Task: estimate the r²SCAN+U result for calcite-type VBO3 (R-3c).
Answer: formation energy -2.64 eV/atom

Task: estimate the r²SCAN result for Zr3Co8Cu (No. 160).
Answer: formation energy -0.17 eV/atom

Task: estimate the r²SCAN result for Nb7Mo5 (No. 65).
Answer: formation energy -0.08 eV/atom

Q: What does r²SCAN give for ScTa3O9 (No. 11)?
A: The formation energy is -3.23 eV/atom.

Q: What does r²SCAN give for Bi2Mg4O9 (No. 165)?
A: The formation energy is -2.04 eV/atom.

Task: estimate the r²SCAN result for MnP-type RuAs.
Answer: formation energy -0.31 eV/atom

Q: What does r²SCAN give for Cu2MgSiTe4 (No. 121)?
A: The formation energy is -0.34 eV/atom.

Task: estimate the r²SCAN result for Sc4Co3Ru (P4/mmm).
Answer: formation energy -0.37 eV/atom

Q: What does r²SCAN+rVV10 give for Na2ReBr6 (No. 14)?
A: The formation energy is -1.06 eV/atom.

Q: What does rev-vdW-DF2 give for Ti2Ge (P63/mmc)?
A: The formation energy is -0.58 eV/atom.

Q: What does r²SCAN give for Pr3AsSe2 (No. 71)?
A: The formation energy is -2.06 eV/atom.

Task: estimate the r²SCAN+U result for LiNiO2 (C2/m).
Answer: formation energy -1.49 eV/atom
When LiNiO2 (R-3m) is measured, the formation enthalpy is -593.2 kJ/mol (powder, 298 K, high-temperature oxide melt drop solution calorimetry).

Task: estimate the r²SCAN result for Er4Ni3Ir (Pmm2).
Answer: formation energy -0.60 eV/atom

Task: estimate the r²SCAN result for Hf4C3 (C2/m).
Answer: formation energy -0.86 eV/atom

Task: estimate the r²SCAN result for PrScGe (No. 139).
Answer: formation energy -0.83 eV/atom

Q: What does r²SCAN give for Ti3Co4Cu (R-3m)?
A: The formation energy is -0.28 eV/atom.